Computed values

Compound & Space group & Case & Method & Remark & Result & expt. \\
\hline
Cs2NaLi2Br5 & P1 & -3% uniaxial strain along [100] & r2SCAN meta-GGA & - & hole mass (harmonic mean over directions) 1.974 m_e & - \\
tetragonal Ge2Rh2U & I4/mmm, #139 & - & r2SCAN meta-GGA & - & density of states within about 0.4 eV of the Fermi level 0.768 states/eV per atom; spin polarisation near the Fermi level 25.92 %; largest spin moment on one atom 2.482 μB & - \\
CaMgGe & P-62m & +2.4% uniaxial strain along [0001] & DFT-LDA & - & energy relative to the unstrained cell 3.648 meV/atom; uniaxial stress, positive in tension 2.186 GPa & - \\
Fe10CoPt & P-1 & - & DFT (PBEsol) & - & formation energy -0.01 eV per atom & - \\
rhombohedral CrF6 & R-3, #148 & at 2 GPa & r2SCAN50 & - & calculated smallest direct gap 6.080 eV & - \\
hexagonal AgCuRb2Te2 & P-6m2, #187 & on the lattice of K2AgCuTe2 & PBEsol+D3(BJ)+SOC & - & hole mass (harmonic mean over directions) 0.100 m_e & - \\
Cu3Au-type Ir3Ti & - & at 4 GPa & HISS & - & volume 13.8 Å³ per atom & Ir3Ti (Pm-3m) at ambient pressure: volume 14.21 Å³/atom (diffraction) \\
orthorhombic AlKSeTe & P222_1, #17 & - & r2SCAN meta-GGA & - & volume 32.4 Å³ per atom & - \\
monoclinic Co7Nb2 & C2/m, #12 & - & PBEsol+DMFT & - & largest lasting moment of a d shell in the paramagnet 0.409 μB; largest instantaneous moment of a d shell 1.747 μB; mass enhancement of the quasiparticles 1.593 & - \\
orthorhombic ordered Ba0.25Sr0.5Ca0.25S & Cmmm, #65 & -3% biaxial strain in the (001) plane & r2SCAN meta-GGA & - & volume 26.7 Å³ per atom & - \\
tetragonal Ag2GeMgSe4 & I-42m, #121 & - & DFT-LDA & - & calculated band gap 0.00 eV & - \\
tetragonal Co15FeNi4 & P4/mmm, #123 & - & DFT (PBEsol) & - & formation energy 0.01 eV per atom & - \\
orthorhombic AsFSr & Cmcm, #63 & on the lattice of BaAsF & r2SCAN meta-GGA & - & calculated band gap 0.00 eV & - \\
alpha-F2Kr & - & at 2 GPa & r2SCAN+D3(BJ) & doubtful & hole mass (harmonic mean over directions) 2.657 m_e & - \\
tetragonal Ge4MnNi3Sc2 & P-4m2, #115 & on the lattice of Y2Ni3MnGe4 & DFT-LDA & - & calculated band gap 0.00 eV & - \\
ScAgS2 & P3m1 & - & HSE06 hybrid DFT & - & calculated smallest direct gap 3.067 eV; shear modulus (Hill average) 23.46 GPa; Young's modulus (Hill average) 63.39 GPa; elastic constant C11 112.7 GPa; elastic constant C12 44.53 GPa; elastic constant C13 51.20 GPa & - \\
hexagonal Ag3Co12Pd & P-6m2, #187 & on the lattice of Co12Cu3Pd & DFT-LDA & - & calculated band gap 0.00 eV & - \\
monoclinic C26H8F4N4S2 & P2_1/c, #14 & at 1 GPa & DFT-LDA & - & calculated band gap 0.26 eV & - \\
monoclinic CNPt4Zr4 & C2/m, #12 & - & DFT (PBEsol) & - & mean distance from the Pt site to its 3 nearest neighbours 2.253 Å & - \\
cubic FeGa4Mn4Ni4Ru3 & P-43m, #215 & +0.75% uniaxial strain along [111] & r2SCAN+rVV10 & - & density of states within about 0.4 eV of the Fermi level 0.520 states/eV per atom; spin polarisation near the Fermi level 61.68 %; largest spin moment on one atom 3.438 μB & - \\
tetragonal AuHf8Ru3 & P4/mmm, #123 & - & DFT (PBEsol) & - & lowest optical phonon at the zone centre (negative if imaginary) 35.25 cm⁻¹ & - \\
orthorhombic O3TiZn & Pnma, #62 & - & MACE-MPA-0+D3(BJ) (machine-learned potential) & - & shear modulus (Hill average) 89.89 GPa; Young's modulus (Hill average) 233.7 GPa; Poisson's ratio (Hill average) 0.300; longitudinal speed of sound in a polycrystal 7.680 km/s; transverse speed of sound in a polycrystal 4.106 km/s; elastic Debye temperature 632.9 K & - \\
Ti5Ga & Cmmm & - & MACE-MPA-0 (machine-learned potential) & - & formation energy -0.20 eV per atom & - \\
cubic F6SrV & Fm-3m, #225 & on the lattice of SrMoF6 & DFT-LDA & - & density of states within about 0.2 eV of the Fermi level 1.001 states/eV per atom; spin polarisation near the Fermi level 100 %; largest spin moment on one atom 0.764 μB & - \\
tetragonal Fe5Ta4Ti & P4/mmm, #123 & - & PET-OMat-S (machine-learned potential) & - & lowest optical phonon at the zone centre (negative if imaginary) 45.59 cm⁻¹ & - \\
TiTaNbCo & F-43m & - & DFT (PBEsol) & doubtful & mean Fermi velocity 2.598 10⁵ m/s & - \\
cubic AlBr6Ca & Fm-3m, #225 & - & DFT-LDA & - & formation energy -1.41 eV per atom & - \\
rhombohedral Al5BiN3P & R3m, #160 & - & DFT (PBEsol) & - & formation energy -0.74 eV per atom & - \\
orthorhombic Fe3Ir2Ni6Pd & Pmm2, #25 & - & MACE-MPA-0 (machine-learned potential) & - & bulk modulus 214 GPa & - \\
trigonal MoReS3Se & P3m1, #156 & at 4 GPa & rev-vdW-DF2 & - & spin polarisation near the Fermi level 7.02 %; largest spin moment on one atom 0.212 μB & - \\
rhombohedral ordered SbScSe1.5Te1.5 & R3m, #160 & - & r2SCAN+rVV10 & - & calculated smallest direct gap 0.709 eV & - \\
hexagonal CuHfIn & P-62m, #189 & - & SevenNet-0 (machine-learned potential) & doubtful: it relaxed to a cell whose proportions differ from the given one's by over 8% & formation energy -0.18 eV per atom & - \\